First-principles data

Ni2W2Si3Ge [No. 99], [100]–[001] shear strain: +1.5%; GGA-PBEsol; computed band gap: 0.00 eV
AgAuPbO2 [No. 15]; GGA-PBEsol; mean electron mass: 0.41 electron masses
D023 Pd3In, -0.5% (001) biaxial strain; LDA; computed band gap: 0.00 eV
Sn2PtTe6 [No. 164], -2.4% (10-10) biaxial strain; SOGGA; computed band gap: 0.00 eV
BaSrCrNbO6 [No. 216], FM; r²SCAN; largest spin moment on one atom: 2.767 μB
Ti4V2Ge5 [No. 72]; HSE12; computed band gap: 0.00 eV
HfZrNi8As4 [No. 65], +2% (100) biaxial strain; GGA-PBEsol; volume: 13.2 Å³ per atom
CoNi3GeSi3 [No. 146], biaxially strained by +3% in the (0001) plane, cell otherwise fixed; r²SCAN; mean distance to the nearest neighbour: 2.367 Å; shortest distance from Ni to its first shell of neighbours: 2.369 Å; longest distance from Ni to its first shell of neighbours: 2.867 Å
TeO2 [No. 15], [100]–[010] shear strain: +3%; rev-vdW-DF2; computed smallest direct gap: 3.313 eV [expt.: unstrained TeO2 (alpha-TeO2 (paratellurite), P41212): smallest direct gap 3.79 eV (powder, diffuse reflectance spectroscopy)]
NbWSe5 [No. 11]; LDA; density of states within about 0.4 eV of the Fermi level: 0.216 states/eV per atom
Sr2ZrRuO6 [No. 225]; r²SCAN; density: 5.877 g/cm³; mean distance to the nearest neighbour: 2.155 Å; lattice constant a: 8.061 Å; mean distance from the Ru site to its 6 nearest neighbours: 1.970 Å
Na2ZrSeO6 [No. 148], -2% (0001) biaxial strain; GLLB-SC; computed smallest direct gap: 4.349 eV
In2CrTeO8 [Cmmm]; HSE06; net moment: 0.17 μB per atom
chalcopyrite AgInS2, -0.5% [110] uniaxial strain; GGA-PBEsol (remark: doubtful: the gap is so narrow that the bands may be inverted); hole mass (harmonic mean over directions): 0.144 m_e
V5WRu4 [No. 123]; r²SCAN; volume: 13.6 Å³ per atom
Sc4PdCu2Ga [R-3m], -1% biaxial strain in the (11-20) plane; GGA-PBEsol; density of states within about 0.2 eV of the Fermi level: 0.743 states/eV per atom; energy relative to the unstrained cell: 2.096 meV/atom; mean in-plane stress, positive in tension: -1.877 GPa
SiH4 [No. 217], under 1 GPa; TPSSh; computed smallest direct gap: 7.938 eV
CeIrAl4Sn2 [No. 123]; mBEEF; spin polarisation near the Fermi level: 54.63 %; largest spin moment on one atom: 1.093 μB
Ba2PbGe2O7 [No. 139], under 10 GPa; r²SCAN; mean electron mass: 0.52 electron masses
Pb2ZrO4 [No. 139]; HSE06; computed band gap: 2.81 eV
Fe5Ga2Al [No. 139], non-spin-polarized; r²SCAN; volume: 11.3 Å³ per atom
Ca2Pt2Al [No. 71], +1.5% [001] uniaxial strain; HSE06; density of states within about 0.2 eV of the Fermi level: 0.300 states/eV per atom
W2Mn3Au [No. 194]; MACE-MPA-0 (machine-learned potential); elastic constant C44: 67.86 GPa; Poisson's ratio (Hill average): 0.363; longitudinal speed of sound in a polycrystal: 4.991 km/s; transverse speed of sound in a polycrystal: 2.318 km/s; elastic Debye temperature: 323.6 K
La5Ag4Zn [No. 123]; OFR2; density of states within about 0.2 eV of the Fermi level: 0.975 states/eV per atom
Ba2Ca2Hg2AsPBi2 [No. 8]; GGA-PBEsol; energy of formation: -0.83 eV per atom
RuSi [No. 194]; HSE06; computed band gap: 0.00 eV [expt.: RuSi (P213): band gap 0.26 eV (electrical transport)]
TaZr2Ru4Ge2Si2 [No. 71]; HSE06; volume: 15.5 Å³ per atom
N [C2/m], at 2 GPa; HSE06+D3; volume: 16.7 Å³ per atom
RhNi2Cu2Al5 [No. 99], -1% (001) biaxial strain; GGA-PBEsol; computed band gap: 0.00 eV
Mo2NbTe6 [No. 12], using the Mo2VTe6 cell parameters; HSE06; computed band gap: 0.00 eV
HfCr4Zn3 [No. 123]; r²SCAN (remark: not the ground state); energy of formation: 0.17 eV per atom
LiFe2B2 [No. 139], using the MgFe2B2 cell parameters; HISS; density of states within about 0.4 eV of the Fermi level: 0.271 states/eV per atom; largest spin moment on one atom: 2.711 μB